Calculated properties

crystal  space group  case  method  remark  result  observed
trigonal Mn4TaNbO9  P3c1, No. 158  -  hybrid DFT (HSE06)  -  computed E_gap 3.10 eV  -
trigonal RuGe4  P3_121, No. 152  -  BEEF-vdW  doubtful: the average over energy may be far from the value at the Fermi level itself, and can even change the other way  DOS near EF (about ±0.4 eV) 0.461 states/eV per atom  -
orthorhombic ordered MgBeS1.5Te0.5  Pmmm, No. 47  -  TM  -  cell volume per atom 16.8 A^3/atom  -
monoclinic C4H16Cl4FeN2  P2_1/c, No. 14  1.5 GPa  HSE06+D3(BJ)  -  computed E_gap 3.64 eV  -
orthorhombic Pd6AuCu2Sn3  Pmmm, No. 47  -  DFT (LDA)  -  DOS near EF (about ±0.4 eV) 0.447 states/eV per atom  -
monoclinic ordered Sc3P2Se0.5S0.5  C2, No. 5  -  DFT-PBEsol  -  DOS near EF (about ±0.4 eV) 0.298 states/eV per atom  -
trigonal CaBAsO5  P3_121, No. 152  constrained to the CaBPO5 lattice  hybrid DFT (HSE06)  -  computed minimum direct band gap 5.349 eV  -
CdGaSbS  R3m  -  SevenNet-l3i5+D3(BJ) (machine-learned potential)  -  bulk modulus B 46 GPa  -
Zr3Nb3N4O6  Amm2  -  hybrid DFT (HSE06)  -  computed E_gap 0.00 eV  -
BaZrAs2  P63/mmc  -0.5% biaxial strain in the (10-10) plane  DFT (r2SCAN)  -  cell volume per atom 26.6 A^3/atom  -
tetragonal Nb3ZnIn2  P4/mmm, No. 123  3 GPa  PET-OMAD-S (machine-learned potential)  -  cell volume per atom 17.4 A^3/atom  -
orthorhombic indium monosulfide  Pnnm, No. 58  under +1.5% shear between [010] and [001]  BLYP  -  electron band mass 0.34 m0  unstrained InS (orthorhombic, Pnnm): electron mass 0.4 m_e
hexagonal HCoOCl  P6_3mc, No. 186  up-down-up-down spin configuration  DFT (LDA)  -  magnetization M 0.00 μB per atom  -
triclinic MgAg2SiTe3S  P1, No. 1  -  TASK  -  harmonic mean of the directional hole effective masses 0.404 m0  -
cubic platinum difluoride  Pa-3, No. 205  -  vdW-DF-cx  doubtful: it includes the strain energy of another functional's geometry  formation energy per atom -0.57 eV/atom  -
KAgMnCl6  P312  -  r²SCAN+rVV10  -  formation energy per atom -1.32 eV/atom  -
half-Heusler TiNiGe  -  uniaxial [111] strain of +2.4%  DFT-PBEsol  -  cell volume per atom 14.8 A^3/atom  -
monoclinic Zn3Pt2Ga4  C2/m, No. 12  -  OFR2  -  DOS near EF (about ±0.2 eV) 0.301 states/eV per atom  -
rhombohedral metallic rhodium  R-3m, No. 166  6 GPa  DFT-PBEsol  -  DOS near EF (about ±0.2 eV) 1.438 states/eV per atom; mean magnitude of the group velocity on the Fermi surface 4.213 10⁵ m/s  -
monoclinic CuBS2  P2_1, No. 4  +1.5% [001] uniaxial strain, lateral dimensions fixed  DD-RSH-CAM  -  computed E_gap 2.57 eV  CuBS2 (I-42d): optical gap 3.61 eV (at an unstated temperature, by diffuse reflectance, on a powder)
orthorhombic V2Pd  Fmmm, No. 69  -  r²SCAN+rVV10  -  DOS near EF (about ±0.4 eV) 1.003 states/eV per atom  -
rhombohedral LiCa2AgCl6  R3, No. 146  +1% biaxial strain parallel to (0001)  hybrid DFT (HSE06)  -  lattice strain perpendicular to the (0001) planes -1.051 %  -
orthorhombic trifluorophosphine  Ama2, No. 40  -  HLE17  -  computed E_gap 6.93 eV  -
Co4As4Te3Se  R3  on the lattice of Ir4As4Te3Se  DFT (r2SCAN)  doubtful  electron band mass 0.61 m0  -
orthorhombic HfPd6Al  Amm2, No. 38  -  mBEEF  doubtful: it includes the strain energy of another functional's geometry  formation energy per atom -0.85 eV/atom  -
trigonal InZnVF6  P312, No. 149  NM calculation  DFT-PBEsol  -  cell volume per atom 15.9 A^3/atom  -
tetragonal Ta5Hf3  P4/mmm, No. 123  -  DFT (LDA)  -  DOS near EF (about ±0.2 eV) 1.448 states/eV per atom  -
rhombohedral RaPtCl6  R-3m, No. 166  +1.5% (0001) biaxial strain, out-of-plane dimension fixed  DFT (r2SCAN)  -  computed minimum direct band gap 1.902 eV  -
trigonal BaMgAu2As2  P-3m1, No. 164  -  DFT (r2SCAN)  -  density 8.573 g/cm3; mean nearest-neighbour distance 2.777 Å; a-axis lattice constant 4.433 Å; unit cell dimension c 8.028 Å; avg. NN distance at the Mg site (12 neighbors) 3.052 Å  -
Ru2NiSn  P4/mmm  -  RPA@PBEsol  doubtful: it includes the strain energy of another functional's geometry  formation energy per atom 0.04 eV/atom  -
tetragonal Ti2NbCu6Al3  P4/mmm, No. 123  -1% biaxial strain parallel to (001)  DFT (r2SCAN)  doubtful  ΔE vs. the undeformed cell 1.755 meV/atom; ⟨σ∥⟩ (tension positive) -1.966 GPa  -
tetragonal V5RhCd2  P-4m2, No. 115  -  DFT (r2SCAN)  -  density 8.160 g/cm3; mean nearest-neighbour distance 2.505 Å; a-axis lattice constant 4.890 Å; unit cell dimension c 4.957 Å; avg. NN distance at the Cd site (12 neighbors) 2.746 Å  -